Calculations on YLuSi₂O₇ (#5) with SevenNet-l3i5 (machine-learned potential) yield a G_VRH of 62.15 GPa, a Young's modulus E in the Hill approximation of 163.1 GPa, a highest zone-center phonon frequency of the computed cell of 1045 1/cm, a VRH Poisson's ratio of 0.312, a polycrystalline longitudinal sound velocity of 6.745 km s⁻¹ and a vt (polycrystal) of 3.525 km s⁻¹.
Calculations on the vacancy-ordered double perovskite cesium platinum iodide(111) surface (6.5 Å film) with GGA-PBEsol yield a CBM depth below vacuum of 4.53 eV.
Calculations on a 2D sheet of 3R-tungsten disulfide (#160) (2 layers) with PBE+D3(BJ) yield a hole effective mass (harmonic mean over directions) of 0.889 m_e.
With PET-OMat-S (machine-learned potential), we obtain for KP₂ (#227) a cell volume per atom of 20.2 Å³ per atom.
Calculations on 4H-zinc sulfide (#186) with r²SCAN yield a computed minimum direct band gap of 2.828 eV. Experiment gives it a band gap of 3.85 eV (4H).
Calculations on the NbMo(100) surface (#65) (9.7 Å film) with GGA-PBE yield a workfunction of 3.72 eV.
With GGA-PBEsol, we obtain for the hcp copper(101̄0) surface (8.7 Å film) a surface energy per unit area of 1.68 J/m². Measurements on Cu (fcc, Fm-3m) find a mean surface energy of 1.75 J/m².
Calculations on KTlCl₂ (#164) with PBE+D4 yield a computed band gap Eg of 3.69 eV.
With LDA, we obtain for the RuCoGeSi(001) surface (#4) (4.7 Å film) (remark: doubtful: it includes the strain energy of another functional's geometry) a surface energy per unit area of 2.25 J/m².
Calculations on ordered Ga₂AsBr₀.₅Cl₀.₅ (#6) with GGA-PBEsol yield a polycrystalline longitudinal sound velocity of 3.122 km s⁻¹, a vt (polycrystal) of 1.525 km s⁻¹ and a Debye temperature from elastic wave velocities of 169.9 K.
With r²SCAN, we obtain for the neutral C interstitial in PtCuAl₄ (#166) (24-atom cell) a max. displacement of host atoms of 0.700 angstrom.
Calculations on potassium lutetium sulfide (#166) with GGA-PBEsol yield a computed largest energy gap near the Fermi level of 2.163 eV and a computed E_LUMO − E_HOMO of 2.163 eV. Experimentally, it has an optical gap of 4.03 eV (at room temperature, by photoluminescence excitation, on Eu-doped single-crystalline platelets).
Calculations on Ba4HfZr3S12 (P-1) with r²SCAN yield a mixing enthalpy with respect to Pnma BaZrS₃ and Pnma BaHfS₃ of -0.019 meV per atom.
With PBE+D3, we obtain for the InGa₂As₃(010) surface (#44) (12.5 Å film) a computed minimum direct band gap of 0.849 eV.
With LDA, we obtain for the neutral H interstitial in magnesium oxide (#136) (32-atom cell, Mg-rich) an E_f of 2.10 eV.
Calculations on a neutral C vacancy (next to 6 Hf) in Hf3WC4 (R-3m) (32-atom cell) with GGA-PBEsol yield a density of electronic states g(E) within roughly 0.4 eV on either side of the Fermi level of 0.260 states/eV per atom.
Calculations on the TiGeSi(001) surface (#15) (10.9 Å film) with r²SCAN (remark: doubtful: it includes the strain energy of another functional's geometry) yield a surface energy per unit area of 1.82 J/m².
With MACE-MPA-0+D3(BJ) (machine-learned potential), we obtain for a neutral Mg vacancy defect (site 2 of 2) in MgZn₂O₃ (#8) (36-atom cell, from the pure elements) an E_f of 7.00 eV.
Calculations on distrontium cuprate (#71) with RPBE yield a density of electronic states g(E) within roughly 0.4 eV on either side of the Fermi level of 0.140 states/eV per atom.
Calculations on the θ-alumina(100) surface (#12) (5.8 Å film) with LDA yield a surface energy per unit area of 0.88 J/m². Measurements on Al2O3 (phase not stated) find a mean surface energy of 0.905 J/m² (polycrystal).
With SCAN, we obtain for a neutral Ge vacancy defect in germanium selenide (#62) (under +2% of biaxial strain in the (100) plane, 32-atom cell, Se-rich) (remark: doubtful: it includes the strain energy of another functional's geometry) an E_f of 1.38 eV.
With SCC-DFTB (tight binding), we obtain for AgSi₄ (#69) a cell volume per atom of 18.8 Å³ per atom.
Calculations on ZnSiCl₆ (#148) with LDA yield a computed largest energy gap near the Fermi level of 2.112 eV and a computed E_LUMO − E_HOMO of 2.112 eV.
With GGA-PBEsol, we obtain for the fct iron platinum(110) surface (7.6 Å film) a net magnetization of 1.66 Bohr magnetons per atom.